Computed values

ordered MoS0.5Se1.5, freestanding sheet by optB86b-vdW (remark: doubtful) -> ionization potential 5.83 eV
S2Sn (Fd-3m), -1% uniaxial strain parallel to [110] by PBEsol (remark: doubtful) -> static dielectric constant ε0 13.7 [expt.: unstrained S2Sn (P-3m1): static permittivity 6.2 (along c)]
HfN8Si5 (Pm) by GFN1-xTB (tight binding) (remark: doubtful) -> electron effective mass m* 6.48 m₀
Cs4S4Se (P-43m), under biaxial strain of +4.5% in the (111) plane, other dimensions fixed by r²SCAN -> calculated minimum direct band gap 1.677 eV
PPbSY (P4/mmm) by PW91 -> heat of formation -1.09 eV per atom
NbAs (I41md), +2% biaxial strain in the (110) plane by PET-OMat-S (machine-learned potential) -> strain-induced change in total energy 14.73 meV/atom, mean in-plane stress (negative in compression) 6.367 GPa
fluorite-type F2Mg by LDA -> frequency of the lowest Γ-point optical mode (negative values denote imaginary frequencies) 284.3 cm-1, average high-frequency dielectric constant 2.124 [expt.: F2Mg (rutile, P42/mnm): electronic permittivity 1.91]
gamma′-Co3Ti, biaxial ε∥ = -1%, (110) plane by r²SCAN (remark: doubtful) -> electronic DOS in a window of about ±0.2 eV centered on the Fermi energy 0.774 states/eV per atom, mean carrier speed at the Fermi energy 3.007 10⁵ m/s, spin polarization near EF -90.68 %, largest local magnetic moment (spin contribution) 1.331 μ_B
ordered HfS0.4Se1.6 (P-3m1), P-3m1 configuration, 10% heteroatomic pairs by PET-MAD-S 1.6+D3(BJ) (machine-learned potential) -> relative energy vs. P3m1 ordering -0.176 meV/atom
Co3Pd (R-3m), biaxial ε∥ = -2%, (0001) plane by EAM (force field) -> atomic volume 12.0 Å³/atom
Rb2SnO2 (P212121), -0.5% biaxial strain in the (001) plane by PBE (remark: without LO-TO splitting) -> highest-frequency Γ mode without LO–TO splitting 571 cm-1
SSeTi (P3m1) by PBE+D3(BJ) -> electronic DOS in a window of about ±0.2 eV centered on the Fermi energy 0.289 states/eV per atom, G_VRH 23.78 GPa, Young's modulus E in the Hill approximation 59.74 GPa, stiffness matrix element C11 122.8 GPa, stiffness matrix element C12 26.01 GPa, stiffness matrix element C13 14.38 GPa
MoO3 (Cmcm) by LDA -> atomic volume 11.9 Å³/atom [expt.: MoO3 (Pnma): volume 12.69 Å³/atom (diffraction)]
PtS2Se2Ta (P-3m1) by MS2 -> electronic DOS in a window of about ±0.2 eV centered on the Fermi energy 0.319 states/eV per atom
CaO6SrTi2 (P4/mmm) by rigid-ion Morse (force field) -> atomic volume 11.7 Å³/atom
AgReO4 (I41/a) by LDA (remark: doubtful: it includes the strain energy of another functional's geometry) -> heat of formation -1.44 eV per atom [expt.: formation enthalpy -736.4 kJ/mol, or -1.272 eV per atom]
Ta3W4 (R3), +4.5% [1-100]/[11-20] shear strain by PBE -> average distance from each atom to its closest neighbor 2.721 Å, shortest center-to-vertex distance in the Ta coordination polyhedron 2.709 Å, longest Ta–X distance (X = first-shell neighbor) 3.313 Å
HfPbTe2Se2, sheet by PBEsol -> electronic DOS in a window of about ±0.2 eV centered on the Fermi energy 0.365 states/eV per atom
O4TaTi (Cmc21) by r²SCAN -> electronic DOS in a window of about ±0.4 eV centered on the Fermi energy 0.206 states/eV per atom, spin polarization near EF 93.98 %, largest local magnetic moment (spin contribution) 0.883 μ_B
C3Sn5 (P-43m) by r²SCAN -> frequency of the lowest Γ-point optical mode (negative values denote imaginary frequencies) 75.73 cm-1
ZrNi6Si6 (P6/mmm), +1.5% uniaxial strain along [0001], other dimensions held by GFN1-xTB (tight binding) -> strain-induced change in total energy 2.567 meV/atom, uniaxial stress (+ tensile, − compressive) 3.241 GPa
Cs2SnPbCl3Br3 (Pm), at 3 GPa by PBE (remark: doubtful) -> shortest center-to-vertex distance in the Cl coordination polyhedron 2.729 Å, longest Cl–X distance (X = first-shell neighbor) 2.832 Å
β-AlLi by PBE -> unit-cell parameter a 6.366 Å, density 1.746 g cm⁻³, average distance from each atom to its closest neighbor 2.757 Å [expt.: a = 6.37 Å (δ, cubic), density 1.725 g/cm³ (δ, cubic)]
ordered ZrS1.8Se0.2 (P3m1) by PBE+D3(BJ) -> density 4.135 g cm⁻³, average distance from each atom to its closest neighbor 2.565 Å, unit-cell parameter a 3.645 Å, c-axis lattice parameter 28.75 Å, mean bond length between the Zr site and its 6 nearest neighbours 2.570 Å